Simulation summary

| Crystal | Symmetry | System | Functional | Volume [A^3/atom] | measured |
|---|---|---|---|---|---|
| Ti3AsN2 | P63/mmc, No. 194 | - | DFT (r2SCAN) | 11.7 | - |
| A-site-ordered perovskite NdCu3Fe4O12 | - | - | r2SCAN+U+rVV10 | 10.1 | volume = 9.92 Å³/atom (300 K, diffraction) |
| CaIn2O4 | Fd-3m, No. 227 | - | DFT (r2SCAN) | 14.3 | - |
| Na2PdS2 | Cmc21 | - | r2SCAN+rVV10 | 19.5 | - |
| patronite VS4 | C2/c | - | r2SCAN+rVV10 | 21.0 | volume = 20.99 Å³/atom (diffraction) |
| Sc2CrGe2 | P4/mbm, No. 127 | spin-unpolarized | DFT (r2SCAN) | 17.2 | - |
| BiZrO4 | P-1 | - | r2SCAN+rVV10 | 13.0 | - |
| CoRu3 | P63/mmc | - | revTPSS | 12.5 | - |
| LiSb4Te7 | P-3m1, No. 164 | - | r2SCAN+rVV10 | 31.1 | - |
| MoPd7 | I4/mmm, No. 139 | - | revTPSS | 14.6 | - |
| Rb2SiS3 | C2/m, No. 12 | - | hybrid DFT (HSE06) | 30.8 | volume = 29.48 Å³/atom (296 K, diffraction) |
| PbSnTeSe | R3m | - | vdW-DF3-opt2 | 30.7 | - |
| kesterite Cu2MgSnSe4 | - | - | DFT (r2SCAN) | 24.0 | - |
| Ra2Mn2Bi2O | P63/mmc, No. 194 | - | r2SCAN+rVV10 | 30.0 | - |
| VPd6Al | P4/mmm, No. 123 | - | DFT-PBEsol | 14.1 | - |
| LiSc2Pt2 | Immm, No. 71 | - | DFT (r2SCAN) | 17.7 | - |
| LiCaBi | Pnma | - | DFT (r2SCAN) | 26.0 | - |
| Ni7B3 | P63mc, No. 186 | - | DFT (r2SCAN) | 8.9 | - |
| Y2HfN2 | Immm | - | DFT (r2SCAN) | 16.5 | - |
| rock-salt ScAs | - | - | DFT (r2SCAN) | 20.5 | volume = 20.39 Å³/atom (diffraction) |
| ZrTi2 | P6/mmm | - | DFT (r2SCAN) | 19.6 | - |
| SrCa5O6 | C2/m | - | hybrid DFT (HSE06) | 14.4 | - |
| Ba8O7 | Fm-3m | - | optB86b-vdW | 22.5 | - |
| Rb3BiO3 | P213 | - | hybrid DFT (HSE06) | 25.0 | - |
| Ca3PdSi3 | C2/m, No. 12 | - | DFT (r2SCAN) | 21.6 | - |
| Ti2VO5 | Cmcm, No. 63 | - | r2SCAN+U | 11.6 | - |
| rhombohedral perovskite LaCuO3 | - | - | DFT-PBEsol | 11.3 | volume = 11.54 Å³/atom (diffraction) |
| SrPd3Ga2 | P6/mmm | - | DFT (r2SCAN) | 18.4 | - |
| CaCdSn2As4 | I-4, No. 82 | - | r2SCAN+rVV10 | 29.7 | - |
| melilite-type Ho2Be2GeO7 | - | - | r2SCAN+rVV10 | 10.7 | - |
| Cd5SeS4 | I-4, No. 82 | - | DFT (r2SCAN) | 26.0 | - |
| CaIn2Bi2 | P63/mmc, No. 194 | - | r2SCAN+rVV10 | 33.8 | - |